With DFT (PBE), we obtain for Hg2PI (R3m, no. 160) an electronic DOS in a window of about ±0.4 eV centered on the Fermi energy of 0.079 states/eV per atom.
Calculations on the (010) surface plane of RuNiSi2 (Pmn21, no. 31) (thickness t = 10.9 Å) with DFT (PBE) yield a vacuum work function of 4.6 eV.
With DFT-LDA, we obtain for a neutral Si antisite on the Ge site (Si_Ge) (site 4 of 15) in ordered Si0.0625Ge0.9375 (P3m1, no. 156) (48-site supercell) a theoretical ε(lowest unoccupied) − ε(highest occupied) of 0.000 eV.
With MACE-MPA-0 (machine-learned potential), we obtain for a neutral Bi antisite on the In site (Bi_In) (site 1 of 2) in InAlAsBi (Pm, no. 6) (32-atom cell, μi = μi(pure element)) an E_f of 0.7 eV.
With r²SCAN+rVV10, we obtain for the (010) surface plane of ordered Hf0.5Zr0.5H2 (C2/m, no. 12) (thickness t = 3.5 Å) (remark: doubtful: it includes the strain energy of another functional's geometry) a γ_surf of 1.9 J/m^2.
With r2SCAN meta-GGA, we obtain for the (001) surface plane of B20 manganese monosilicide (thickness t = 4.5 Å) a vacuum work function of 4.4 eV.
When GeSe (orthorhombic (GeS-type, Pnma)) is measured, the ionisation energy is 5.47 eV (photoemission). Calculations on a 2D form of alpha-germanium selenide (Pnma, no. 62) (number of layers: 3) with rev-vdW-DF2 yield an ionization energy of 4.7 eV.
With HSE06 hybrid DFT, we obtain for Li2AlInTe4 (I-4) a theoretical Eg of 2.6 eV.
With DFT (PBEsol), we obtain for the (100) surface plane of ordered TiGe0.5Si1.5 (C2, no. 5) (thickness t = 6.3 Å) a vacuum work function of 4.3 eV.
With HSE06@PBE, we obtain for α-germanium telluride a theoretical lowest direct band-gap energy E_dir of 0.702 eV.
Calculations on the (100) surface plane of ordered PbSe0.6Te0.4 (C2/m, no. 12) (thickness t = 19.4 Å) with revPBE yield an ionization energy of 4.4 eV.
Calculations on the (001) surface of RhGe (Pnma) (16.1 Å film) with DFT (PBE) yield an electronic DOS in a window of about ±0.2 eV centered on the Fermi energy of 0.422 states/eV per atom.
Calculations on BiSbSe3 (R3m, no. 160) with PBE+D3(BJ) yield an a-axis lattice constant of 4.085 Å, a lattice parameter c of 28.24 Å, a calculated density of 6.928 g/cc, a mean distance to the closest neighbouring atom of 2.865 Å and an average spacing between adjacent layers of 9.413 Å.
With r2SCAN meta-GGA, we obtain for tetragonal silicon disulfide (I-42d, no. 122) a theoretical lowest direct band-gap energy E_dir of 3.700 eV.
When Bi2Te3 (R-3m) is measured, the electron affinity is 5.2 eV. With PBE+D3(BJ), we obtain for a 2D form of Bi2Te3 (bismuth telluride) (R-3m, no. 166) (number of layers: 2) an EA of 4.4 eV.
Calculations on a sheet of In3Te2S with DFT (PBEsol) yield a formation enthalpy of -0.4 eV/atom.